Calculated properties

DFT (r2SCAN) predicts that InNaF4 [P2/c] has a net moment of 0.00 μB per atom.

r2SCAN+D4 gives LuO(OH) [R3m] a density of 7.24 g/cm³ and an energy above competing phases of 83 meV/atom.

DFT (r2SCAN) predicts that NiTiAs [P-62m] (non-spin-polarized) has a bulk modulus of 172 GPa.

DFT (r2SCAN) predicts that BaRaPo2 [R-3m] has a net moment of 0.00 μB per atom.

DFT (r2SCAN) gives ScS [P6_3/mmc] a net moment of 0.00 μB per atom.

DFT (PBEsol) gives CdZr3 [I4/mmm] an energy of formation of -0.11 eV per atom.

DFT (r2SCAN) gives GdNbReB6 [Pmma] a density of 9.19 g/cm³, a cohesive energy of 6.79 eV/atom and a states at Fermi level of 0.22 per eV per atom.

Experimentally, CoPrGe (P4/nmm) has a volume of 19.67 Å³/atom (diffraction). DFT (PBE) predicts that CoPrGe [I4_1md] has a volume of 20.6 Å³ per atom.

r2SCAN+rVV10 gives ReCsCl4 [I4/mcm] a net moment of 0.00 μB per atom.

r2SCAN+U predicts that PdMnTl2F6 [P4/mmm] has an energy of formation of -2.14 eV per atom.

DFT (r2SCAN) predicts that LiSi2BN4 [Pmc2_1] has a density of 3.23 g/cm³, an energy above competing phases of 192 meV/atom and a cohesive energy of 5.68 eV/atom.

DFT (r2SCAN) predicts that ordered Sr0.5Ca0.5F2 [I4_1/amd] has an energy of formation of -4.23 eV per atom.

DFT (r2SCAN) predicts that Os3NiSi4 [R3] has a volume of 12.8 Å³ per atom.

DD-RSH-CAM with spin-orbit coupling predicts that InTlCl2 [P2_1/m] has a calculated excess of the least direct gap over the band gap by DD-RSH-CAM of 0.11 eV.

hybrid DFT (HSE06) predicts that RhCa2H5 [P4/nmm] has a calculated band gap of 1.40 eV.

DFT (r2SCAN) predicts that RbGe3NbO9 [P-6c2] has a calculated band gap of 3.98 eV.

r2SCAN+rVV10 predicts that Cd2HgTl2Te4 [C2/c] has a volume of 32.4 Å³ per atom.

DFT (r2SCAN) predicts that MnFeO4 [Cmmm] has a volume of 9.0 Å³ per atom.

When FeF3 (R-3c) is measured, the density is 3.52 g/cm³ (D0_12). r2SCAN+U predicts that rhombohedral FeF3 [R-3c] has a density of 3.66 g/cm³.

r2SCAN+U predicts that LiCrTcO4 [Pmma] has a net moment of 0.00 μB per atom.

r2SCAN+rVV10 predicts that As4Se2S3 [P2_1/m] has a net moment of 0.00 μB per atom.

DFT (PBE) predicts that Cs4Ba2As2Te [I4/mmm] has a net moment of 0.00 μB per atom.

DFT (r2SCAN) predicts that CuLuS2 [P2_1/c] has a net moment of 0.00 μB per atom.

hybrid DFT (HSE06) gives Ca2RhNbO6 [P21/m] a calculated least direct gap of 2.04 eV.